How well do first-principles methods describe rock-salt RbH?

Density. Calculations give 2.76 g/cm³ with PBEsol, 2.73 g/cm³ with r2SCAN+rVV10, 2.59 g/cm³ with PBE, 2.65 g/cm³ with r2SCAN and 2.63 g/cm³ with HSE06. Experiment gives 2.59 g/cm³ (rock-salt).

Volume. Calculations give 26.02 Å³/atom with PBEsol, 26.43 Å³/atom with r2SCAN+D4, 27.27 Å³/atom with HSE06, 29.71 Å³/atom with revPBE, 28.75 Å³/atom with BEEF-vdW, 27.02 Å³/atom with PET-OMATPES (a learned potential that was trained on r2SCAN), at its own relaxed structure and not DFT's, 26.86 Å³/atom with revPBE+D3, 27.68 Å³/atom with PBE, 24.18 Å³/atom with LDA, 26.17 Å³/atom with PBE+D3, 27.12 Å³/atom with revPBE+D3(BJ), 27.23 Å³/atom with PBE0, 28.2 Å³/atom with SevenNet-0 (machine-learned potential) and 27.06 Å³/atom with r2SCAN. Measurements give 27.50 Å³/atom (diffraction) and 27.35 Å³/atom (298 K, diffraction).

Bulk modulus. Calculations give 14.85 GPa with LDA, 12 GPa with r2SCAN, 11.03 GPa with PET-OMat-S (machine-learned potential), 10.48 GPa with WC, 11.4 GPa with PBE, 15.29 GPa with PET-OMAD-S (machine-learned potential), 16.9 GPa with MACE-MPA-0 (machine-learned potential), 14.3 GPa with PBEsol+D3(BJ), 12.45 GPa with PBEsol, 12.8 GPa with r2SCAN+rVV10 and 12.46 GPa with rev-vdW-DF2. Experiment gives 10 GPa (powder, high-pressure X-ray diffraction).

Lattice constant a. Calculations give 5.973 Å with vdW-DF-cx, 6.086 Å with B3LYP, 5.93 Å with vdW-DF3-opt2, 5.926 Å with PBEsol, 5.948 Å with r2SCAN+rVV10, 5.957 Å with r2SCAN+D4, 6.009 Å with HSE06, 5.787 Å with LDA, 6.017 Å with PBE0, 6.03 Å with PBE, 6.229 Å with RPBE, 5.949 Å with r2SCAN+D3, 5.992 Å with r2SCAN0 and 6.004 Å with r2SCAN. Experiment gives 6.04 Å (NaCl type (B1)) and 6.037 Å (rock salt, X-ray diffraction).

Formation energy. Calculations give -0.199 eV/atom with PBEsol, -0.214 eV/atom with BEEF-vdW, -0.151 eV/atom with MACE-MPA-0 (a learned potential that was trained on PBE), at its own relaxed structure and not DFT's, -0.253 eV/atom with vdW-DF3-opt2, -0.185 eV/atom with HSE06, -0.239 eV/atom with vdW-DF-cx, -0.264 eV/atom with optB86b-vdW, -0.202 eV/atom with PBE0, -0.257 eV/atom with r2SCAN, -0.113 eV/atom with revPBE, -0.128 eV/atom with AM05, -0.229 eV/atom with PBE+D3(BJ), -0.4 eV/atom with LDA and -0.16 eV/atom with PBE. In the lab it is -52.3 kJ/mol, or -0.271 eV/atom (formation enthalpy, powder, tabulated standard enthalpy of formation).

Cohesive energy. Calculations give 1.85 eV/atom with AFQMC, on the r2SCAN+rVV10 structure, 1.84 eV/atom with diffusion Monte Carlo, on the r2SCAN+rVV10 structure, 1.84 eV/atom with AFQMC on cohesion (with the RPA's size correction), 1.68 eV/atom with PBE, 1.8 eV/atom with r2SCAN and 1.86 eV/atom with r2SCAN+rVV10. In the lab it is 82.8 kcal/mol, or 1.8 eV per atom (298 K) and 1.82 eV per atom.

Band gap. Calculations give 5.47 eV with mBJ, 2.49 eV with LDA+SOC, 2.69 eV with PBEsol, 2.90 eV with PBE, 5.22 eV with GW (G₀W₀@PBE), 6.73 eV with GLLB-SC, 5.61 eV with DD-r2SCANH with spin-orbit coupling, 7.51 eV with mTASK, 3.90 eV with HSE06, 2.43 eV with LDA, 2.95 eV with vdW-DF-cx, 5.37 eV with GW (G₀W₀@r2SCAN), 3.32 eV with r2SCAN and 2.90 eV with PBE+SOC. Experiment gives 4.91 eV (optical gap, at an unstated temperature, by optical transmission).